Calculated properties

compound	symmetry	case	observed	method	remark	result
HfTiO4	C2/m	-	-	DFT (PBEsol)	doubtful	directionally averaged hole effective mass (harmonic mean) 2.528 m₀
cubic ruthenium tetraoxide	-	ε$_{biax}$ = -2.4% in the (111) plane	-	rev-vdW-DF2	-	computed minimum direct band gap 2.296 eV
trigonal CoIr$_2$Ru$_3$	No. 164	-0.75% strain applied along the [0001] axis	-	DFT (PBEsol)	-	mean transverse normal strain 0.135 %
cubic RhRu$_3$	No. 221	ε$_{biax}$ = +1% in the (110) plane	-	DFT (PBE)	-	density of electronic states g(E) within roughly 0.2 eV on either side of the Fermi level 1.042 states/eV per atom; mean Fermi velocity ⟨v$_F$⟩ 5.858 10⁵ m/s; strain energy 5.635 meV per atom; average in-plane stress (tensile positive) 6.259 GPa
rhombohedral AuCo	No. 166	-	-	AM05	-	net magnetization 0.9 μ_B/atom
rhombohedral tetratin triphosphide	No. 166	-	-	optB88-vdW	-	computed E$_g$ 0.0 eV
tetragonal AlLa$_2$NiO$_6$	No. 123	ε$_{biax}$ = +1% in the (001) plane	-	DFT (r2SCAN)	-	net magnetization 0.1 μ_B/atom
orthorhombic Ag$_3$Au$_2$In$_3$	No. 25	pressurized to 4 GPa	-	DFT (r2SCAN)	-	density of electronic states g(E) within roughly 0.2 eV on either side of the Fermi level 0.223 states/eV per atom
Mn3AgO4	R-3c	-	-	PBE+U	-	volume per atom 12 Å³ per atom
CsCl-type YZn	-	-	-	PW91	without LO-TO splitting	maximum zone-center phonon frequency (no LO-TO splitting) 139 cm^-1
tetragonal AgMnPbPt	No. 111	-	-	DFT (PBEsol)	-	net magnetization 1.0 μ_B/atom
hexagonal ReRu$_9$	No. 187	ε$_{biax}$ = -1% in the (0001) plane	-	DFT-LDA	-	a-axis length 2.652 angstrom; cell length c 21.24 angstrom; mass density 14.06 g/cm³; ⟨d$_{NN}$⟩ 2.614 angstrom; shortest Re nearest-neighbour distance 2.640 angstrom; distance from Re to its farthest first-shell neighbor 2.652 angstrom
tetragonal HfMo$_4$NbW$_2$	No. 123	-	-	AM05	doubtful: it includes the strain energy of another functional's geometry	formation energy per atom -0.1 eV/atom
rhombohedral LaAlO3	R-3c	-	band gap 5.5 eV (rhombohedral perovskite, single crystal, 300 K, VUV optical absorption)	HSE06@PBE	-	computed minimum direct band gap 5.878 eV
rock-salt germanium(II) sulfide	-	-	-	DFT-LDA	-	shear modulus (VRH average) 56.47 GPa; Young's modulus E in the Hill approximation 136.3 GPa; elastic stiffness coefficient c$_{11}$ 215.4 GPa; elastic stiffness coefficient c$_{12}$ 8.65 GPa; elastic stiffness coefficient c$_{44}$ 36.76 GPa; Poisson's ratio from the Hill-averaged bulk and shear moduli 0.207
molybdenum(IV) selenide	-	ultrathin sheet	-	DFT (PBEsol)	-	CBM depth below vacuum 3.8 eV